{"formula": "AlGa5PAs2Sb3", "sg": "Pm", "xc": "DFT (LDA)", "heat of formation [eV per atom]": -0.23}
{"formula": "TiSi2-type titanium digermanide (010)", "case": "10.7 Å slab", "xc": "DFT-PBE", "remark": "doubtful: it includes the strain energy of another functional's geometry", "specific surface energy [J m⁻²]": 1.27}
{"formula": "LiAlPI", "sg": "R3m", "xc": "DFT (LDA)", "unit-cell parameter a [Å]": 4.193, "c-axis length [Å]": 19.45}
{"formula": "MoP (molybdenum phosphide)", "sg": "P3m1", "case": "neutral phosphorus interstitial (P_{i}), supercell of 36 atoms", "xc": "DFT-PBEsol", "density of states within about 0.4 eV of the Fermi energy [states/eV per atom]": 0.408}
{"formula": "Al7P2As5", "sg": "R3m", "case": "Sn substituting for As (site 4 of 5), 1 in 15", "xc": "DFT-r2SCAN", "substitution energy E_sub [eV]": 2.85}
{"formula": "BaMgC2O6 (11-20)", "sg": "R-3m", "case": "10.1 Å slab", "xc": "DFT-PBEsol", "E_vac − E_CBM [eV]": 2.81}
{"formula": "GeO2 (germanium dioxide)", "sg": "I41/amd", "case": "(001) slab, 9.1 Å slab", "xc": "PET-OMAD-S (machine-learned potential)", "specific surface energy [J m⁻²]": 1.83}
{"formula": "HfZr3O8", "sg": "Pmm2", "case": "neutral oxygen vacancy (V_{O}) (site 1 of 6), vs. pure elements, 24 atoms/cell", "xc": "MACE-MPA-0 (machine-learned potential)", "defect formation energy [eV]": 5.79}
{"formula": "ZrN (zirconium nitride)", "sg": "P63/mmc", "case": "(10-10) slab, 5.5 Å slab", "xc": "DFT-r2SCAN", "remark": "doubtful: it includes the strain energy of another functional's geometry", "specific surface energy [J m⁻²]": 2.11}
{"formula": "In2Ga2AlAs5", "sg": "R3m", "case": "neutral gallium-on-indium antisite defect (Ga_{In}) (site 1 of 2), vs. pure elements, 40 atoms/cell", "xc": "PBE+D3(BJ)", "remark": "doubtful: it includes the strain energy of another functional's geometry", "defect formation energy [eV]": -0.46}
{"formula": "BN (boron nitride)", "sg": "P-6m2", "case": "atomically thin sheet, layer count 4", "xc": "DFT (LDA)", "remark": "doubtful", "E_vac − E_CBM [eV]": 1.99, "experiment": "BN (cubic, F-43m): electron affinity = -0.3 eV"}
{"formula": "CdZnSeTe (11-20)", "sg": "R3m", "case": "4.3 Å slab", "xc": "HSE06@PBE", "E_vac − E_CBM [eV]": 3.24}
{"formula": "rocksalt tungsten carbide", "xc": "PET-OMAD-S (machine-learned potential)", "mean atomic volume [Å^3/atom]": 10.3, "experiment": "WC (P-6m2): volume = 10.38 Å³/atom (diffraction)"}
{"formula": "zincblende gallium phosphide", "sg": "F-43m", "xc": "PET-MAD-S 1.6 (machine-learned potential)", "mean atomic volume [Å^3/atom]": 20.2, "experiment": "volume = 20.24 Å³/atom (diffraction)"}
{"formula": "GaAlNP", "sg": "P3m1", "xc": "DFT-r2SCAN", "calculated band gap [eV]": 0.00}
{"formula": "Sr2ZrTiO6 (100)", "sg": "I4/m", "case": "8.5 Å slab", "xc": "vdW-DF-C09", "remark": "doubtful: it includes the strain energy of another functional's geometry", "specific surface energy [J m⁻²]": 1.44}
{"formula": "HfZrTi2O8", "sg": "P2", "case": "neutral H interstitial, 36-atom cell, from the pure elements", "xc": "DFT-PBE", "defect formation energy [eV]": 0.87}
{"formula": "ilmenite-type magnesium metasilicate (10-11)", "case": "15.6 Å slab", "xc": "rigid-ion Morse (force field)", "specific surface energy [J m⁻²]": 1.70}
{"formula": "Sb2Se3 (antimony selenide)", "sg": "Pnma", "xc": "PBE+D3(BJ)", "unit-cell parameter a [Å]": 11.68, "unit cell dimension b [Å]": 3.989, "c-axis length [Å]": 11.31, "mass density [g/cm³]": 6.056, "mean distance to the closest neighbouring atom [Å]": 2.692, "mean nearest-neighbor distance dNN(Se) [Å]": 2.699, "experiment": "a = 11.781, b = 3.977, c = 11.631 Å (powder X-ray diffraction, on the paper's own axes), density = 5.81 g/cm³ (orthorhombic)"}
{"formula": "SnSi6Ge7", "sg": "C2", "xc": "DFT-PBEsol", "calculated width of the largest electronic gap close to EF [eV]": 0.474, "calculated HOMO-LUMO energy gap ΔEHL [eV]": 0.474}
{"formula": "NaMoO2", "sg": "R-3m", "case": "(11-20) surface, 4.2 Å film", "xc": "DFT-PBEsol", "specific surface energy [J m⁻²]": 1.40}
{"formula": "fcc copper (110)", "case": "6.3 Å slab", "xc": "EAM (force field)", "specific surface energy [J m⁻²]": 1.39, "experiment": "Cu (Fm-3m): mean surface energy = 1.67 J/m²"}
{"formula": "hcp Y", "sg": "P63/mmc", "case": "(10-10) surface, 9.3 Å film", "xc": "DFT-PBE", "remark": "doubtful: it includes the strain energy of another functional's geometry", "specific surface energy [J m⁻²]": 1.01}
{"formula": "ZrAlC2 (110)", "sg": "P4/mmm", "case": "6.8 Å slab", "xc": "DFT-PBEsol", "density of states within about 0.2 eV of the Fermi energy [states/eV per atom]": 0.581}